Calculations on Zn3Cd2S4Se (I-4m2) with DFT (PBEsol) (remark: doubtful) yield an ε∞ (isotropic average) of 6.512 and a mean long-wavelength refractive index of 2.552.
With DFT (PBEsol), we obtain for Ba4SbI5 (C2/m) (remark: doubtful) an ε∞ (isotropic average) of 4.582 and a mean long-wavelength refractive index of 2.140.
Calculations on GaInRb2As2O (Cm) with DFT (PBEsol) (remark: doubtful) yield an ε∞ (isotropic average) of 8.145 and a mean long-wavelength refractive index of 2.854.
Calculations on rock-salt SrS (Fm-3m) with DFT (PBEsol) yield an ε∞ (isotropic average) of 4.848, a mean long-wavelength refractive index of 2.202 and a birefringence n∥ − n⊥ relative to the optic axis of 0.000. In experiments on it, the electronic permittivity is 4.4 (rock-salt) and the refractive index is 2.107 (at 589 nm, tabulated sodium D-line value).
Calculations on aluminum antimonide (F-43m) with SOGGA11 (remark: doubtful) yield an ε∞ (isotropic average) of 12.73 and a mean long-wavelength refractive index of 3.568. As measured, it has an electronic permittivity of 10.2 (cubic) and a refractive index of 3.445 (at 1100 nm, 300 K, transmission and reflectance).
Calculations on Li2HPS4 (P1) with DFT (PBEsol) yield an ε∞ (isotropic average) of 4.659 and a mean long-wavelength refractive index of 2.159.
Calculations on In3Y3SeS5 (Cm) with DFT (PBEsol) (remark: doubtful) yield an ε∞ (isotropic average) of 9.762 and a mean long-wavelength refractive index of 3.124.
Calculations on CdMg2CaTe3Se (Immm) with DFT (PBEsol) (remark: doubtful) yield an ε∞ (isotropic average) of 9.429 and a mean long-wavelength refractive index of 3.071.